Within MACE-MPA-0+D3(BJ) (machine-learned potential), berndtite (tin(IV) sulfide) (space group P-3m1, No. 164) ((0001) plane strained biaxially by -1%) is found to have a strain energy per atom of 2.572 meV per atom and an average in-plane normal stress (+ tensile, − compressive) of -1.889 GPa. A two-dimensional structure of CoIrCl6 (+0.75% equibiaxial in-plane strain) was studied in HSE03, where its computed direct gap Eg,dir equals 2.200 eV. Within DFT (PBEsol), Sr2PtSO6 (space group C2/m) is found to have an average nearest-neighbor distance at the 6-coordinate S site of 1.695 angstrom. Within DFT (PBE), ordered In0.125Ga0.625Al0.25N (space group I-4m2, No. 119) is found to have a conduction-band effective mass of 0.19 mₑ. Within r2SCAN meta-GGA, ordered Ba0.5Sr0.5Zr0.5Ti0.5O3 (space group Pmm2, No. 25) (+4.5% biaxial strain parallel to (001), zero out-of-plane strain) is found to have an average nearest-neighbor distance of 2.145 angstrom and a longest O–X distance (X = first-shell neighbor) of 2.254 angstrom. BaSrNbZrO6 (space group Pmmm) (on the lattice of BaSrNbTiO6) was studied in optB88-vdW, where its DOS near EF (about ±0.2 eV) equals 0.220 states/eV per atom. Within PET-MAD-S 1.6 (machine-learned potential), Sn4C3Ge (space group P3m1) (-1.5% biaxial strain in the (11-20) plane) is found to have a cell volume per atom of 18.2 Å3/atom. TiSi2O6 (space group C222) (at 2 GPa) was studied in DFT-LDA, where its computed band gap equals 4.26 eV. brookite (titania) was studied in HSEsol, where its computed direct gap Eg,dir equals 3.807 eV. In experiments on it, the band gap is 3.3 eV (brookite). lithium indium oxide (space group P-6m2, No. 187) was studied in DFT (PBEsol), where its hole effective mass (harmonic mean over directions) equals 0.944 mₑ. Within GW (G0W0 from PBE), α-lithia ((110) plane strained biaxially by +3.6%) is found to have a computed direct gap Eg,dir of 7.260 eV. Within rev-vdW-DF2, Al2B2N3As (space group Pmm2, No. 25) (under 8 GPa) is found to have a computed direct gap Eg,dir of 0.248 eV. CoAgCu2 (space group P4/mmm, No. 123) (under 7.5 GPa) was studied in DFT (PBE), where its change in cell volume equals -4.939 %. ZrMoN2 (space group P-6m2) was studied in PET-OMAD-S (machine-learned potential) (remark: without LO-TO splitting), where its ω_max(Γ) equals 619 1/cm. V4GaS8 (space group F-43m, No. 216) was studied in SevenNet-0 (machine-learned potential), where its cell volume per atom equals 17.8 Å3/atom. In the lab, it shows a volume of 17.34 Å³/atom (diffraction). LiGaC (space group P63/mmc, No. 194) was studied in DFT (PBE) (remark: doubtful), where its c33 equals 59.35 GPa. Within DFT (PBE), GaInSiGeO7 (space group P1) is found to have a cell volume per atom of 11.9 Å3/atom. MoReS3Se (space group P3m1, No. 156) was studied in DFT-LDA (remark: doubtful: it includes the strain energy of another functional's geometry), where its formation energy per atom equals -0.68 eV atom⁻¹. Within PET-MAD-S 1.6 (machine-learned potential), Na2PbClF6 (space group Fm-3m, No. 225) is found to have a formation energy per atom of -1.84 eV atom⁻¹. Within PBE+D3(BJ), NbSn3Se8 (space group P-6m2, No. 187) (+2.4% [11-20] uniaxial strain, lateral dimensions fixed) is found to have a DOS near EF (about ±0.4 eV) of 0.468 states/eV per atom, a strain energy per atom of 0.239 meV per atom and a uniaxial stress (tension positive) of 0.894 GPa. ordered PbZr0.5Ti0.5O3 (space group Pmm2, No. 25) ((001) plane strained biaxially by +4.5%) was studied in r2SCAN meta-GGA (remark: doubtful: the cells may differ in a second way, such as a distortion that only some of them made, so their differences needn't come from the stated change), where its conduction-band effective mass equals 1.33 mₑ. ordered HgS0.5Se0.5 (space group P3m1, No. 156) was studied in DFT (PBE) (remark: doubtful), where its formation energy per atom equals -0.21 eV atom⁻¹. Within DFT-LDA, cobalt arsenide (space group P63/mmc, No. 194) (remark: doubtful: it includes the strain energy of another functional's geometry) is found to have a formation energy per atom of -0.33 eV atom⁻¹. Measurements on CoAs (CoP type, Pnma) find a formation enthalpy of -13.6 kcal/mol (298 K). CoNiGeSi (space group Pmn21, No. 31) (-1.2% [010] uniaxial strain) was studied in DFT (PBE), where its cell volume per atom equals 12.8 Å3/atom.